compound & space group & case & functional & remark & result & observed \\
\hline
SnNb2SSe5 & P3m1 & - & MS2 & doubtful: it includes the strain energy of another functional's geometry & ΔEf -0.69 eV per atom & - \\
Al2AuTi & P4/mmm & - & DFT-HSE06 & - & θD from the mean sound velocity 402.7 K & - \\
ordered Mg0.5Cd0.5O & R-3m & (0001) in-plane biaxial strain of +2.4% & DFT-r2SCAN & - & strain along the (0001) plane normal -1.613 % & - \\
KMg4SbBi2 & P4/mmm & uniaxial strain ε = +2.4% along [001] & DFT-PBEsol & without LO-TO splitting & maximum zone-center phonon frequency (no LO-TO splitting) 262 1/cm & - \\
Cu3V & Pm-3m & - & optB88-vdW & - & net magnetization 0.77 Bohr magnetons per atom & - \\
MoVZr2 & Fm-3m & - & BEEF-vdW & not the ground state & atomic volume 19.1 Å^3/atom & - \\
CaMgAsCl & R-3m & - & HSE06+D3(BJ) & - & computed bandgap 2.63 eV & - \\
Sc3N2 & P-3m1 & - & DFT-r2SCAN & without LO-TO splitting & maximum zone-center phonon frequency (no LO-TO splitting) 541 1/cm & - \\
Ba2TlVO6 & Fm-3m & - & SCAN+rVV10 & - & computed direct gap Eg,dir 1.744 eV & - \\
AlB2 & P6/mmm & - & DFT-PBEsol & doubtful & C44 54.46 GPa & - \\
YCo3B2 & P6/mmm & - & DFT-PBEsol & - & atomic volume 10.5 Å^3/atom & volume = 11.18 Å³/atom (diffraction) \\
AlZr2Sc & P4/mmm & - & DFT (LDA) & - & C13 76.42 GPa; C33 128.5 GPa; C44 64.08 GPa; polycrystalline Poisson's ratio ν (Hill average) 0.305; longitudinal sound speed in the polycrystalline material 5.336 km s⁻¹; isotropic aggregate VS 2.827 km s⁻¹ & - \\
Ce2O2S & P-3m1 & - & PBEsol+SOC & - & computed bandgap 0.00 eV & - \\
AlB2As2Sb & Imm2 & - & DFT-PBEsol & - & atomic volume 17.6 Å^3/atom & - \\
Ni5Co & P4/mmm & - & optB88-vdW & - & atomic volume 10.8 Å^3/atom & - \\
CdSiF6 & Fm-3m & at 16 GPa & DFT-r2SCAN & - & lowest zone-center optical phonon frequency (negative if imaginary) -156.9 1/cm; average high-frequency dielectric constant 1.936; n_avg (long-wavelength limit, mean over directions) 1.391; birefringence Δn (ne − no) 0.000 & - \\